BaPt$_2$Al$_3$ (space group #12) / r²SCAN / Ba 5d PDOS at E$_F$ (states/eV/Ba atom) 0.43 / Pt 5d PDOS at E$_F$ (states/eV/Pt atom) 0.18 / Al 3p PDOS at E$_F$ (states/eV/Al atom) 0.33
LaSiBO$_5$ (space group #144) / r²SCAN / V/N 11.5 Å³/atom [expt.: volume = 11.33 Å³/atom (diffraction)]
ScPdSi (space group #62) / r²SCAN (remark: metallic, and in good metals electrons carry most of the heat) / electronic thermal conductivity from the Wiedemann–Franz law at room temperature 10 W m-1 K-1 / B/G ratio 2.58 / compressional wave velocity 5.83 km/s / transverse elastic wave velocity v$_t$ 2.95 km/s / v$_m$ 3.31 km/s / Debye temperature 386 K / minimum lattice contribution to the thermal conductivity 1.0 W m-1 K-1 [expt.: Debye temperature = 354 K (orthorhombic TiNiSi type, calorimetric, heat capacity)]
Ag$_4$Zn$_3$Al$_2$ (space group #2) / r²SCAN / bandwidth of hyperbolic dispersion 0.00 eV / average imaginary part of the interband relative permittivity (800–2500 nm) 35
SrCuCrTe3 (space group Cmcm) / HSE / calculated VBM–CBM gap 0.00 eV
Pd$_3$Pt$_4$In (space group #139) / r²SCAN / ε′(633 nm) -17 / imaginary part of the dielectric function at 633 nm 23
AuAsO$_4$ (space group #9) / r2SCAN+rVV10 / enthalpy of formation -0.73 eV/atom
Hg$_2$InCl (space group #63) / r2SCAN+rVV10 / V$_{zz}$(In) -7.48 ×10²¹ V/m² / (V$_{xx}$ − V$_{yy}$)/V$_{zz}$ at the In site 0.06 / magnitude of the In quadrupole coupling constant 140 MHz / position of the highest-frequency peak in the indium NQR spectrum 23.3 MHz / V$_{zz}$(Cl) -0.69 ×10²¹ V/m² / (V$_{xx}$ − V$_{yy}$)/V$_{zz}$ at the Cl site 0.95
SmIr$_4$B$_4$ (space group #86) / r²SCAN / ρλ product along the least favorable axis 52.4 ×10⁻¹⁶ Ω m²
CsCr(CO$_3$)$_2$ (space group #148) / r2SCAN+U / mean local plus induced spin moment per Cr atom 3 μ_B
YCuAl3 (space group I4mm) / r²SCAN / mean Bader charge on yttrium atoms 1.61 e / mean Bader charge on copper atoms -2.62 e / mean Bader charge on aluminum atoms 0.34 e
Cs$_2$(OH)Br (space group #11) / HSE / calculated direct gap E$_g$^dir 5.17 eV / calculated SOC-corrected band gap 5.00 eV